Simulation summary

In the lab, unstrained TiPd3 (Pm-3m) shows a volume of 13.94 Å³/atom (diffraction). With MACE-MPA-0 (machine-learned potential), we obtain for TiPd3 (space group Pmmn) ((001) biaxial strain, ε = +3%) a volume per atom of 15.8 Å^3/atom. Calculations on Zr4HfTaMo2C8 (space group C2/m) ((001) biaxial strain, ε = -1%) with r2SCAN yield a volume per atom of 11.8 Å^3/atom. Calculations on La3Cu2Zn4 (space group C2/m) with HSE06 yield a volume per atom of 22.4 Å^3/atom. With PBEsol, we obtain for CuSnBi (space group R-3m) (under 6 GPa) a volume per atom of 22.0 Å^3/atom. Calculations on Ga7As6Sb (space group R3m) (+1% biaxial strain in the (0001) plane) with r2SCAN yield a volume per atom of 24.0 Å^3/atom. Calculations on PtCd3 (space group I4/mmm) with BLYP yield a volume per atom of 20.7 Å^3/atom. With r2SCAN, we obtain for Ti3TaCo4Al4 (space group Pmm2) ((001) biaxial strain, ε = -0.5%) a volume per atom of 13.6 Å^3/atom. Calculations on Mn2SnGe (space group I4mm) with PBEsol yield a volume per atom of 14.7 Å^3/atom. Calculations on LuHgSn2 (space group P4/nmm) with r2SCAN yield a volume per atom of 24.0 Å^3/atom. Calculations on Li2SOH2 (space group Pmn21) with HSE06 yield a volume per atom of 11.1 Å^3/atom. With PBEsol, we obtain for Pr2CuN3 (space group Immm) a volume per atom of 12.9 Å^3/atom. With r2SCAN, we obtain for Pd5Ni7 (space group Cmmm) a volume per atom of 12.6 Å^3/atom. Calculations on InCoGaF6 (space group C2) with HSE06 yield a volume per atom of 16.5 Å^3/atom. Calculations on Y5P4Sb (space group R-3m) with PET-OMAD-S (machine-learned potential) yield a volume per atom of 23.2 Å^3/atom. Calculations on InCrO2 (space group C2/m) ((010) biaxial strain, ε = +0.75%) with PET-OMat-S (machine-learned potential) yield a volume per atom of 13.5 Å^3/atom. Calculations on Pb2SnTiO6 (space group P4/mmm) with r2SCAN yield a volume per atom of 12.9 Å^3/atom. Calculations on Ti5Mg2 (space group C2/m) with PET-OMat-S (machine-learned potential) yield a volume per atom of 18.2 Å^3/atom. Calculations on InZr4TiN4 (space group Cm) with PET-OMAD-S (machine-learned potential) yield a volume per atom of 13.9 Å^3/atom. With MACE-MPA-0 (machine-learned potential), we obtain for Mn2NiPdAl4 (space group Pmmm) ((001) biaxial strain, ε = +3%) a volume per atom of 13.6 Å^3/atom. Calculations on SrPd2In (space group Pmma) with r2SCAN yield a volume per atom of 22.8 Å^3/atom. With OFR2, we obtain for InCoSb (space group F-43m) a volume per atom of 19.1 Å^3/atom. When unstrained Mn3Pt (Pm-3m) is measured, the volume is 14.08 Å³/atom (diffraction). With PBEsol, we obtain for Mn3Pt (space group P-4m2) (ε_[100] = +1.6%, uniaxial) a volume per atom of 12.7 Å^3/atom. With PBEsol, we obtain for Hg4Zn3Te7 (space group R3m) (43% unlike-species pairs, R3m ordering) a volume per atom of 31.7 Å^3/atom. Calculations on MgCdS2 (space group Cm) with r2SCAN yield a volume per atom of 24.0 Å^3/atom.